Simulation summary

formula	symmetry	system	theory	result	observed
2H-WSe2	-	+2% uniaxial strain along [1-100]	PBE+D3(BJ)	lattice parameter a 3.327 Å; lattice constant c 12.75 Å; density 9.396 g/cm^3; avg. NN distance rNN 2.536 Å; shortest Se–neighbor distance in the first coordination shell 2.536 Å; first-shell Se bond distance (max.) 2.551 Å	unstrained WSe2 (P63/mmc): a = 3.286 Å (synchrotron powder XRD); unstrained WSe2 (hexagonal, P63/mmc): density = 9 g/cm³
cubic Laves phase ZrZn2	-	-	PBEsol	lattice parameter a 7.285 Å; density 7.627 g/cm^3; avg. NN distance rNN 2.724 Å	a = 7.41 Å (cubic), density = 7.16 g/cm³ (cubic)
CoFePt2Ni4	Pmmm	+0.8% biaxial strain in the (001) plane	LDA	lattice parameter a 3.609 Å; cell parameter along the b axis 3.616 Å; lattice constant c 7.084 Å; density 13.29 g/cm^3; avg. NN distance rNN 2.526 Å; shortest Co–neighbor distance in the first coordination shell 2.523 Å	-
RhPtAl2	P4/mmm	-1.5% biaxial strain in the (001) plane	PBEsol	lattice parameter a 3.043 Å; lattice constant c 5.843 Å; density 10.80 g/cm^3; avg. NN distance rNN 2.590 Å; shortest Pt–neighbor distance in the first coordination shell 2.624 Å; first-shell Pt bond distance (max.) 3.043 Å	-
W4MoN5	P-6m2	-	PBEsol	lattice parameter a 2.844 Å; lattice constant c 14.34 Å; density 14.90 g/cm^3; avg. NN distance rNN 2.171 Å	-
Ni3BSi	I4/mcm	-	PBE	lattice parameter a 5.224 Å; lattice constant c 7.829 Å	-
SnPtS4	P2/m	-	PBE+D3(BJ)	lattice parameter a 5.300 Å; cell parameter along the b axis 3.628 Å; lattice constant c 6.251 Å; density 6.107 g/cm^3; avg. NN distance rNN 2.428 Å; interaxial angle β in the conventional cell 90.78 deg	-
HfZrNbSe6	P3m1	-	rev-vdW-DF2	lattice parameter a 3.659 Å; lattice constant c 18.45 Å; density 6.494 g/cm^3; avg. NN distance rNN 2.660 Å	-
InAlO3	R-3c	-	PBE	lattice parameter a 5.230 Å; lattice constant c 13.02 Å; density 6.131 g/cm^3; avg. NN distance rNN 1.964 Å	-
β-TiPt	-	-	PBE	lattice parameter a 3.177 Å; density 12.58 g/cm^3; avg. NN distance rNN 2.752 Å	a = 3.192 Å (diffraction)
LiLaTi2O6	I-42m	at 9 GPa	r²SCAN	lattice parameter a 5.296 Å; lattice constant c 7.685 Å; density 5.202 g/cm^3; avg. NN distance rNN 2.018 Å; shortest La–neighbor distance in the first coordination shell 2.459 Å; first-shell La bond distance (max.) 2.648 Å	-
TiNbAlC	P-6m2	-	PBEsol	lattice parameter a 3.050 Å; lattice constant c 13.80 Å; density 5.372 g/cm^3; avg. NN distance rNN 2.302 Å; shortest Nb–neighbor distance in the first coordination shell 2.175 Å; first-shell Nb bond distance (max.) 2.175 Å	-
Zn2AgBiO4	Pmc21	-	PBEsol	lattice parameter a 3.061 Å; cell parameter along the b axis 11.44 Å; lattice constant c 6.164 Å; density 7.870 g/cm^3; avg. NN distance rNN 2.051 Å; shortest O–neighbor distance in the first coordination shell 2.014 Å	-
LiBiCl6	R-3	-	PBEsol	lattice parameter a 6.269 Å; lattice constant c 17.15 Å; density 3.658 g/cm^3; avg. NN distance rNN 2.515 Å; shortest Bi–neighbor distance in the first coordination shell 2.509 Å; first-shell Bi bond distance (max.) 2.509 Å	-
ordered In0.5Ga0.5P0.5Sb0.5	P3m1	-1.2% biaxial strain in the (0001) plane	PBE	lattice parameter a 4.238 Å; lattice constant c 7.101 Å; density 5.071 g/cm^3; avg. NN distance rNN 2.505 Å; shortest Sb–neighbor distance in the first coordination shell 2.637 Å; first-shell Sb bond distance (max.) 2.864 Å	-
ordered Sc0.75In0.25N	I4/mmm	-	PBEsol	lattice parameter a 4.516 Å; lattice constant c 9.069 Å; density 5.490 g/cm^3; avg. NN distance rNN 2.230 Å	-